DFT results

When monoclinic In2SnI4 (space group C2/m) (pressure: 1.5 GPa) is calculated with HSE06, the calculated band gap is 1.0 eV.
We ran CAM-B3LYP on rhombohedral Sr2AuN (space group R-3m) and found that its calculated band gap is 3.9 eV.
We ran AM05 on orthorhombic La4Se3O4 (space group Amm2) (-2.4% biaxial strain parallel to (010)) and found that its calculated band gap is 1.0 eV. When unstrained La4Se3O4 (Amm2) is measured, the optical gap is 1.9 eV (roughly, at an unstated temperature, by diffuse reflectance).
When ilmenite-type lithium metaarsenate is calculated with HSE06, the calculated band gap is 5.9 eV.
When rhombohedral Ca2CdSeO6 (space group R-3) is calculated with r²SCAN+D3(BJ), the calculated band gap is 2.1 eV.
We ran r²SCAN on pyrochlore scandium pyrosilicate (-3% biaxial (111) strain at constant perpendicular cell length) and found that its calculated band gap is 4.4 eV.
When orthorhombic TaNbP2 (space group Pmm2) (-0.75% biaxial strain parallel to (010)) is calculated with PBEsol+DMFT, the calculated band gap is 0.0 eV.
We ran LDA on orthorhombic AlCu (space group Cmmm) and found that its calculated band gap is 0.0 eV. Experiment gives AlCu (body-centered orthorhombic) a band gap of 0 eV (metallic, no gap).
We ran TASK on SnO (space group Pca21) (at 6 GPa) and found that its calculated band gap is 2.0 eV. As measured, SnO (P4/nmm) at ambient pressure has a band gap of 0.7 eV (indirect, approximate).
When orthorhombic ZrIn2 (space group Fddd) is calculated with HSE06, the calculated band gap is 0.0 eV.
We ran optB86b-vdW on hexagonal PdZn3 (space group P6_3/mmc) and found that its calculated band gap is 0.0 eV.
We ran GW (G₀W₀@r²SCAN) on orthorhombic Cs2PdSe2 (space group Immm) and found that its calculated band gap is 2.1 eV.
We ran optB88-vdW on orthorhombic Nb3WSn2 (space group Amm2) and found that its calculated band gap is 0.0 eV.
When hexagonal RbCdP (space group P-6m2) is calculated with HSE03, the calculated band gap is 0.7 eV.
We ran DD-RSH-CAM on orthorhombic ZnCd4SSe4 (space group Imm2) ([100]–[010] shear strain: +4.5%) and found that its calculated band gap is 1.8 eV.
When β-gallium sesquioxide (+3% biaxial (010) strain at constant perpendicular cell length) is calculated with HSE06, the calculated band gap is 3.6 eV. In the lab, unstrained Ga2O3 (β, C2/m) shows a band gap of 4.8 eV (298 K).
When trigonal SrCaNI (space group P-3m1) (-1% biaxial strain parallel to (0001)) is calculated with PBE0+SOC, the calculated band gap is 3.7 eV.
When orthorhombic Nb3Mo5 (space group Amm2) is calculated with PBEsol, the calculated band gap is 0.0 eV.
When TiNbSnC (space group P-3m1) is calculated with r²SCAN+rVV10, the calculated band gap is 0.0 eV.
We ran r²SCAN on K2Li4BiSb (space group Pmm2) (-0.75% uniaxial strain along [001]) and found that its calculated band gap is 1.0 eV.
When orthorhombic HfZr3CN2 (space group Imm2) (with the lattice vectors of HfNb3CN2) is calculated with PBEsol, the calculated band gap is 0.0 eV.
We ran HISS on gamma-CuTi-type TiAg ([100]–[001] shear strain: +3.6%) and found that its calculated band gap is 0.0 eV.
When monoclinic CdAlSiN3 (space group P2_1) (+3% biaxial (100) strain at constant perpendicular cell length) is calculated with LDA, the calculated band gap is 1.9 eV.
When tetragonal Ag2AuSbTe4 (space group I-42m) is calculated with HSE06, the calculated band gap is 0.0 eV.
We ran HSE06 on tetragonal HfCuSi2 (space group P4/nmm) and found that its calculated band gap is 0.0 eV.
We ran OFR2 on tetragonal CaHN (space group I4mm) and found that its calculated band gap is 2.3 eV.
We ran LDA on orthorhombic W3Rh5 (space group Amm2) and found that its calculated band gap is 0.0 eV.
We ran LDA on trigonal In4Al2PBi5 (space group P3m1) (with the lattice vectors of In4Al2PSb5) and found that its calculated band gap is 0.0 eV.
When orthorhombic NbMo4Si (space group Amm2) is calculated with HISS, the calculated band gap is 0.0 eV.
When monoclinic Sr6S5Se (space group C2/m) (+2.25% biaxial strain parallel to (001)) is calculated with HSE06, the calculated band gap is 3.3 eV.
We ran HSE06 on tetragonal MgAg2GeO4 (space group I-4) and found that its calculated band gap is 2.0 eV.
We ran GAM on double perovskite Ba2ScNbO6 (space group Fm-3m) and found that its calculated band gap is 2.7 eV.